DFT results

Formula  Space group  System  Theory  Remark  Result  experimental value
Cu7Pb  Fm-3m  -  GGA-PBEsol  -  formation energy 0.17 eV per atom  -
pyrochlore Ir2Bi2O7  -  -  MS1  -  calculated bandgap energy 0.00 eV  band gap 0 eV (a metal, no gap)
TiBiF6  R-3, no. 148  -  r2SCAN meta-GGA  -  volume 15.5 Å^3/atom  -
Ni2Ca3O5  Cmmm, no. 65  -  GGA-PBEsol  -  calculated bandgap energy 0.00 eV  -
GaZnTiZr  I-4m2, no. 119  biaxially strained by -1.2% in the (001) plane  DFT-LDA  -  electronic DOS in a window of about ±0.2 eV centered on the Fermi energy 0.738 states/eV per atom; Fermi velocity averaged over the Fermi surface 3.636 10⁵ m/s; strain-induced change in total energy 1.926 meV/atom; mean in-plane normal stress in the tension-positive convention -1.760 GPa  -
IrPtBaGe2  I-4m2, no. 119  -  DFT-LDA  doubtful: it includes the strain energy of another functional's geometry  formation energy -0.62 eV per atom  -
CrCu2GeSe4  I-42m, no. 121  biaxially strained by +1.5% in the (001) plane  CHGNet 0.3.0 (machine-learned potential)  -  volume 22.9 Å^3/atom  -
VCr5RhNi  P1  on the lattice of Ta5VRhNi  GGA-PBEsol  doubtful  magnetic moment per atom 0.31 Bohr magnetons per atom  -
CdNa2STe  P3m1, no. 156  -  PBEsol+D3  -  lowest q = 0 optical phonon frequency ν_opt (minus sign if imaginary) 82.25 1/cm  -
Zn3Sn3SeTe5  P2/m, no. 10  cell parameters taken from Pb3Zn3SeTe5  HSE06 hybrid DFT  -  calculated bandgap energy 0.00 eV  -
NaBaLaBr6  P3  +0.5% biaxial strain in the (0001) plane  GGA-PBEsol  doubtful  electron effective mass m* 7.58 m₀  -
WAlLaO6  P312, no. 149  -  DD-RSH-CAM  -  calculated bandgap energy 5.74 eV  -
Zr3PtSe6Te2  P3m1, no. 156  P = 4.5 GPa  HSE06 hybrid DFT  -  calculated bandgap energy 0.00 eV  -
C5H9NO3S  P1, no. 1  P = 4.5 GPa  DD-r2SCANH  -  calculated direct band gap 7.212 eV  -
Pt3Fe3Nb2  Pmmm, no. 47  -  r2SCAN meta-GGA  -  formation energy -0.35 eV per atom  -
TlMoCl6  Fm-3m, no. 225  -  r2SCAN meta-GGA  -  magnetic moment per atom 0.12 Bohr magnetons per atom  -
FeCo2B2  P4/mbm, no. 127  -  LAK  doubtful: it relaxed to a cell whose proportions differ from the given one's by over 8%  electronic DOS in a window of about ±0.2 eV centered on the Fermi energy 0.374 states/eV per atom; spin polarisation in the vicinity of the Fermi level -52.73 %; highest spin moment of any atom 2.874 μ_B  -
HgMnI2  C2/m, no. 12  -  PBEsol+DMFT  -  largest long-lived d-shell local moment in the paramagnetic state 4.856 μ_B; instantaneous d-shell moment (maximum over sites) 4.871 μ_B  -
Al3In5P4Sb4  R3m, no. 160  cell parameters taken from In5Al3As4Sb4  r2SCAN meta-GGA  -  mean NN distance 2.598 angstrom; P-site bond length averaged over the 4 nearest neighbours 2.605 angstrom  -
AgNi2Sb  P4/mmm, no. 123  -  PET-OMat-S (machine-learned potential)  -  C44 51.05 GPa; isotropic Poisson ratio (VRH) 0.383; longitudinal sound velocity vl (polycrystalline) 4.151 km/s; shear sound speed (polycrystalline) 1.807 km/s; θD^el 246.6 K  -
Rb2CaMgSb2  P-4m2  -1% uniaxial strain along [001]  HSE06 hybrid DFT  -  calculated bandgap energy 1.79 eV  -
In4NiPd2  R-3m, no. 166  -  HSEsol  -  electronic DOS in a window of about ±0.2 eV centered on the Fermi energy 0.391 states/eV per atom  -
ZnGa2SnO6  R3  -  DFT-LDA  doubtful: it includes the strain energy of another functional's geometry  formation energy -2.00 eV per atom  -
Al3Co2Cu  I4/mmm, no. 139  [100], [001] shear strain component = +4.5%  mBEEF  -  electronic DOS in a window of about ±0.4 eV centered on the Fermi energy 0.468 states/eV per atom  -
Sn2Cd3Se2Te3  C2/m, no. 12  cell parameters taken from Pb3Sn2Se2Te3  HISS  doubtful  calculated bandgap energy 0.50 eV  -
Ga2CoMn3V2  R3m, no. 160  -  MACE-MPA-0 (machine-learned potential)  -  formation energy -0.28 eV per atom  -
Au2GeSe3  Cmc2_1, no. 36  biaxially strained by -0.75% in the (100) plane  r2SCAN+D3(BJ)  -  hole effective mass (harmonic mean over directions) 0.728 m₀; strain-induced change in total energy 0.401 meV/atom; mean in-plane normal stress in the tension-positive convention -0.337 GPa  -
AlInPAs  P3m1, no. 156  -  GGA-PBEsol  -  C13 36.47 GPa; C33 140.1 GPa; C44 27.62 GPa; isotropic Poisson ratio (VRH) 0.288; HV (empirical estimate) 5.163 GPa; longitudinal sound velocity vl (polycrystalline) 5.189 km/s  -
Sn6SiC  P3m1, no. 156  -  mBEEF  -  volume 28.3 Å^3/atom  -
GaSbO4  C2/m, no. 12  -  CHGNet 0.3.0+D3(BJ) (machine-learned potential)  -  B0 141 GPa  -
Cr2VScO6  R3, no. 146  -  BLYP  not the ground state  magnetic moment per atom 0.80 Bohr magnetons per atom  -
P2-CoNaO2  P6_3/mmc, no. 194  [1-100], [0001] shear strain component = +4.5%  GGA-PBEsol  doubtful  hole effective mass (harmonic mean over directions) 4.472 m₀  -